{"compound": "ordered YGa0.5In0.5N2", "space_group": "R3m", "method": "PBEsol", "volume [Å³/atom]": 12.6}
{"compound": "silver indium tin antimonide Ag3In3SnSb", "space_group": "Pmm2", "system": "+2.4% [010] uniaxial strain", "method": "PBEsol", "calculated band gap [eV]": 0.00}
{"compound": "SnS", "system": "sheet", "method": "GLLB-SC", "calculated smallest direct gap [eV]": 2.750}
{"compound": "barium hafnium zirconium oxide Ba3HfZr2O9", "space_group": "Pmm2", "system": "constrained to the Ba3HfTi2O9 lattice", "method": "PBE", "remark": "doubtful", "hole mass (harmonic mean over directions) [m_e]": 1.220}
{"compound": "ordered Ge0.75Sn0.25", "space_group": "P-4m2", "method": "SevenNet-0 (machine-learned potential)", "volume [Å³/atom]": 26.8}
{"compound": "wurtzite zinc sulfide", "space_group": "P6_3mc", "system": "-3% [1-100] uniaxial strain", "method": "LDA", "mean electron mass [m_e]": 0.18, "measured": "unstrained ZnS (P63mc): electron mass = 0.28 m_e (experimental value quoted from Madelung's 1992 compilation)"}
{"compound": "Mn2OS", "space_group": "P-6m2", "system": "P = 10 GPa", "method": "WC", "density of states within about 0.2 eV of the Fermi level [states/eV per atom]": 0.610, "mean Fermi velocity [10⁵ m/s]": 2.756, "spin polarisation near the Fermi level [%]": -60.55, "largest spin moment on one atom [μB]": 2.169}
{"compound": "Li5F3Cl2", "space_group": "R-3m", "system": "P = 6 GPa", "method": "PET-OMAD-S+D3(BJ) (machine-learned potential)", "volume [Å³/atom]": 9.8}
{"compound": "ScB2N3", "space_group": "Fmm2", "method": "r2SCAN+SOC", "calculated band gap [eV]": 1.21}
{"compound": "hexagonal perovskite cesium magnesium chloride", "system": "(0001) plane strained biaxially by -2.4%", "method": "PBE", "energy relative to the unstrained cell [meV/atom]": 4.176, "mean in-plane stress, positive in tension [GPa]": -0.857}
{"compound": "trigonal selenium", "space_group": "P3_121", "system": "(0001) plane strained biaxially by +3%, remaining dimensions unchanged", "method": "MACE-MPA-0+D3(BJ) (machine-learned potential)", "lowest optical phonon at the zone centre (negative if imaginary) [cm⁻¹]": 72.70}
{"compound": "titanium niobium aluminum carbide Ti3Nb3Al2C4", "space_group": "P3m1", "method": "PET-OMAD-S (machine-learned potential)", "volume [Å³/atom]": 12.8}
{"compound": "ordered Hf0.5Ti0.5Ge", "space_group": "Amm2", "method": "PBE", "density of states within about 0.2 eV of the Fermi level [states/eV per atom]": 0.444, "mean Fermi velocity [10⁵ m/s]": 4.107}
{"compound": "lead iron tin oxide PbFe2SnO6", "space_group": "P4/mmm", "method": "PBE", "net moment [μB/atom]": 0.68}
{"compound": "Ti4TaCN4", "space_group": "Imm2", "method": "PBEsol", "density of states within about 0.2 eV of the Fermi level [states/eV per atom]": 0.409}
{"compound": "strontium zirconium nickel phosphide SrZrNi4P4", "space_group": "C2/m", "system": "(100) plane strained biaxially by -1%", "method": "PBEsol", "density of states within about 0.2 eV of the Fermi level [states/eV per atom]": 0.319, "energy relative to the unstrained cell [meV/atom]": 2.190, "mean in-plane stress, positive in tension [GPa]": -2.663}
{"compound": "yttrium indium aluminum oxide YIn2AlO6", "space_group": "R3", "method": "PBEsol", "bulk modulus [GPa]": 163}
{"compound": "Fe2Co3Cu3", "space_group": "P4mm", "system": "+2.4% biaxial strain in the (001) plane", "method": "PBE", "volume [Å³/atom]": 11.7}
{"compound": "CrNi15Al4", "space_group": "P4/mmm", "method": "PBE", "lattice constant a [Å]": 3.549, "lattice constant c [Å]": 17.75}
{"compound": "Ca2CrNiO5", "space_group": "Ima2", "method": "PBE+U", "energy of formation [eV/atom]": -2.38}
{"compound": "PtPdGeSi", "space_group": "P2_1/m", "method": "MACE-MPA-0 (machine-learned potential)", "energy of formation [eV/atom]": -0.55}
{"compound": "KFeSe2O8", "space_group": "P321", "method": "r2SCAN", "net moment [μB/atom]": 0.42}
{"compound": "tantalum molybdenum sulfide TaMo3S8", "space_group": "P-6m2", "method": "PBEsol", "density of states within about 0.4 eV of the Fermi level [states/eV per atom]": 0.175}
{"compound": "ordered MoS1.5Se0.5", "space_group": "R3m", "system": "(0001) plane strained biaxially by -3%, remaining dimensions unchanged", "method": "PBE+D3(BJ)", "calculated band gap [eV]": 0.68, "measured": "MoS1.5Se0.5 (alloy, P63/mmc): optical gap = 1.79 eV (1 layer, photoluminescence)"}